Simulation summary

cubic titanium monocarbide (external pressure of 4 GPa) was studied in MEAM (force field) (remark: without LO-TO splitting), where its ω_max(Γ) equals 692 1/cm. copper(II) oxide (CuO) [No. 216] was studied in PET-MAD-S 1.6 (machine-learned potential), where its volume per atom equals 11 Å³/atom. In the lab, CuO (C2/c) shows a volume of 10.13 Å³/atom (diffraction).